| Compound | Symmetry | System | Functional | Volume [Å³ per atom] | lab value |
|---|---|---|---|---|---|
| L12 Fe3Ge | - | - | HSE | 12.8 | Fe3Ge (P63/mmc): volume = 12.21 Å³/atom (diffraction) |
| PdV2AsS4 | P-3m1, #164 | - | r2SCAN+SOC | 16.7 | - |
| CdZnSe2 | P4/mmm, #123 | - | HSEsol | 20.4 | - |
| PtTiS3Se | P3m1, #156 | - | rVV10 | 20.4 | - |
| Pt3B | P6322 | - | vdW-DF-cx | 13.6 | - |
| T′-phase CuLa2O4 | - | -2.25% equibiaxial strain in (100) | CHGNet 0.3.0 (machine-learned potential) | 14.3 | unstrained CuLa2O4 (Cmce): volume = 13.63 Å³/atom (diffraction) |
| Al3B2P3As2 | R3m, #160 | - | r²SCAN | 17.8 | - |
| MoWCaSrO8 | I-4, #82 | - | r²SCAN | 13.8 | - |